Al5As4Sb [Cm] was studied in DFT-PBE, where its a equals 7.141 Å, its unit-cell parameter b equals 4.124 Å and its c lattice constant equals 17.01 Å.

IrCuAl₄ intermetallic [I422] was studied in DFT-PBEsol, where its a equals 6.027 Å, its c lattice constant equals 4.957 Å, its ρ_calc equals 6.708 g cm⁻³, its average nearest-neighbor distance equals 2.545 Å and its separation of the closest pair of atoms equals 2.479 Å.

Within DFT (LDA), F at the O position in GaAlO₃ (gallium aluminum oxide) [R3c] (8.33% F) is found to have an a of 4.910 Å, a c lattice constant of 13.16 Å, a mean dopant-site bond length (CN = 4) of 2.118 Å and a relative change in volume per atom of 3.197 %.

Experimentally, GaP (F-43m) has a = 5.45 Å (zincblende, table headed low temperature) and a density of 4.1 g/cm³. zinc-blende GaP [F4̄3m] was studied in DFT-PBE, where its a equals 5.504 Å, its ρ_calc equals 4.012 g cm⁻³, its average nearest-neighbor distance equals 2.383 Å and its separation of the closest pair of atoms equals 2.383 Å.

Within DFT (LDA), Ag at the Zn position in zinc blende ZnS (25% Ag) is found to have an a of 5.345 Å, a mean dopant-site bond length (CN = 4) of 2.403 Å and a relative change in volume per atom of 3.495 %.

An isolated sheet of SnSe₂ (tin selenide) was studied in DFT-PBE, where its a equals 3.869 Å, its average nearest-neighbor distance equals 2.745 Å, its thickness excluding van der Waals radii equals 3.192 Å and its average distance from Se to its 3 nearest neighbors equals 2.745 Å.

Within PBE+D3(BJ), S at the Se position (site 3 of 3) in ordered In₀.₂₅Ga₀.₇₅Te₀.₂₅Se₀.₇₅ [P3m1] (1 in 12) is found to have an a of 3.911 Å, a c lattice constant of 16.18 Å, a mean dopant-site bond length (CN = 3) of 2.420 Å and a relative change in volume per atom of -0.659 %.

Within DFT-PBEsol, NiCo2S4 [I41/amd] is found to have an a of 6.503 Å and a c lattice constant of 9.196 Å.

Experiment gives unstrained Sr2NCl (R-3m) a = 3.889, c = 20.898 Å (powder diffraction). Within DFT-PBEsol, Sr₂NCl [R3̄m] (under +1% of biaxial strain in the (0001) plane) is found to have an a of 3.892 Å and a c lattice constant of 20.82 Å.

A (001) film of Ni (about 9 Å thick) was studied in DFT-PBEsol, where its a equals 2.449 Å, its average nearest-neighbor distance equals 2.417 Å and its thickness excluding van der Waals radii equals 6.851 Å.

Within DFT-PBE, Nb at the Mo position (site 3 of 3) in Ti₃Mo₃Al₂C₄ (titanium molybdenum aluminum carbide) [P3m1] (1 in 12) is found to have an a of 3.028 Å, a c lattice constant of 18.68 Å, a mean dopant-site bond length (CN = 3) of 2.156 Å and a relative change in volume per atom of 0.434 %.

Hf at the Ta position in Ta₂O₅ (tantalum oxide) [Pmmn] (12.5% Hf) was studied in DFT-PBEsol, where its a equals 3.859 Å, its unit-cell parameter b equals 13.09 Å, its c lattice constant equals 3.883 Å, its mean dopant-site bond length (CN = 6) equals 2.059 Å and its relative change in volume per atom equals 1.337 %.